Crystal, Space group, System, Method, Remark, Result, experimental value
Au₂S, Pn-3m, pressurized to 1 GPa, GW (G₀W₀@PBEsol), -, theoretical E_gap 2.8 eV, -
AlB₂, P6/mmm, +1.2% strain applied along the [11-20] axis, r²SCAN, without LO-TO splitting, top zone-centre optical mode 995 cm^-1, "unstrained AlB2 (hexagonal AlB2-type, P6/mmm): highest zone-centre phonon = 980 cm⁻¹ (Raman scattering)"